Calculated properties

MgGeSb2 (space group P3m1) by DFT-PBEsol -> cell volume per atom 31.3 Å³ per atom
chromium tungsten molybdenum carbide (Cr₂WMoC₄) (space group Pmm2), neutral Cr monovacancy (V(Cr)) (site 1 of 2), 32 atoms/cell by DFT (r2SCAN) -> density of states within about 0.4 eV of the Fermi energy 0.342 states/eV per atom
UAsSb (space group P4/nmm), neutral U monovacancy (V(U)), 24 atoms/cell by PBEsol+SOC -> density of states within about 0.4 eV of the Fermi energy 1.487 states/eV per atom, maximum site-projected spin moment 1.349 μB, largest single-atom μ_orb (magnitude) 2.101 μB
ilmenite-type ZnSnO₃ (space group R-3) by DFT (r2SCAN) -> computed minimum direct band gap 2.229 eV; vs experiment: optical gap 3.7 eV (at an unstated temperature, by optical absorption)
In7AlAs8 (space group I-4m2), Zn substituting for In (site 2 of 2), 1 in 14 by DFT (r2SCAN) -> lattice constant a 8.512 Å, lattice constant c 12.05 Å, avg. dopant–NN distance (4 neighbors) 2.457 Å, ΔV_atom/V_atom -1.569 %
Ta3Nb2TiC6 (space group P-1), Si substituting for C (next to 2 Nb, 3 Ta and 1 Ti), 1 in 12 by AM05 -> density of states within about 0.4 eV of the Fermi energy 0.338 states/eV per atom
Zr2IrP (space group P21/m), (010) surface, 3.8 Å film by hybrid DFT (HSE06) (remark: doubtful: it includes the strain energy of another functional's geometry) -> γ_surf 2.02 J m⁻²
copper antimonide (Cu₅Sb) (space group C2/m), Pb incorporated on the Sb sublattice (Pb(Sb)), substituted fraction x = 1/6 by hybrid DFT (HSE06) -> density of states within about 0.4 eV of the Fermi energy 0.198 states/eV per atom